1. MoP [P-6m2], +1.5% biaxial strain in the (0001) plane: MS2 volume 14.7 Å³ per atom [expt.: unstrained MoP (P-6m2): volume = 14.35 Å³/atom (diffraction)]
2. Fe-Rh-In compound FeRh₂In [R3̄m]: DFT-LDA (remark: not the ground state) net magnetic moment 0.00 μB per atom
3. La-Sc-Zn compound LaScZn₂ [Fm3̄m]: GGA-PBEsol lowest optical phonon at the zone centre (negative if imaginary) 99.58 cm⁻¹, electron-phonon coupling constant λ 1.117, electrons' mean free path at 300 K 1.732 nm
4. Fe-Pd-Cu compound FePdCu₂ [P4mm], ε_[100] = +1%, uniaxial: PBEsol+DMFT largest lasting moment of a d shell in the paramagnet 2.623 μB, largest instantaneous moment of a d shell 2.795 μB
5. barium strontium aluminum germanide BaSrAlGe [Amm2]: PET-OMat-S (machine-learned potential) lowest optical phonon at the zone centre (negative if imaginary) 77.39 cm⁻¹
6. Au-Cu compound Au₅Cu₄ [I4/mmm]: EAM (force field) (remark: doubtful: it relaxed to a cell whose proportions differ from the given one's by over 8%) elastic constant C44 56.83 GPa, Poisson's ratio (Hill average) 0.388, longitudinal speed of sound in a polycrystal 3.493 km/s, transverse speed of sound in a polycrystal 1.496 km/s, elastic Debye temperature 204.9 K
7. Al2 Cu2 Ga1 Ni1 Ti3 [Amm2]: SevenNet-0 (machine-learned potential) (remark: doubtful: it relaxed to a cell whose proportions differ from the given one's by over 8%; without LO-TO splitting) highest zone-center phonon frequency 296 cm⁻¹
8. orthorhombic calcium zirconate: SevenNet-0 (machine-learned potential) formation energy -3.28 eV per atom [expt.: formation enthalpy = -1776 kJ/mol (powder, 298.15 K, hydrofluoric acid solution calorimetry)]
9. ordered In₂Si₁.₅Ge₀.₅O₇ [Pm]: MACE-MPA-0 (machine-learned potential) lowest optical phonon at the zone centre (negative if imaginary) 56.22 cm⁻¹
10. γ''-NbNi3 [I4/mmm], +1% uniaxial strain along [110]: HSE density of states within about 0.2 eV of the Fermi level 0.277 states/eV per atom, mean Fermi velocity 5.987 10⁵ m/s, energy relative to the unstrained cell 1.001 meV/atom, uniaxial stress, positive in tension 2.617 GPa
11. Cd2 Se1 Te2 Zn1 [Imm2]: GGA-PBEsol bulk modulus 47 GPa
12. silver cadmium gallium selenide AgCd₂GaSe₄ [I4̄2m]: HSE calculated band gap 1.43 eV [expt.: AgCd2GaSe4 (phase not stated): band gap = 1.7 eV (293 K, approximate value)]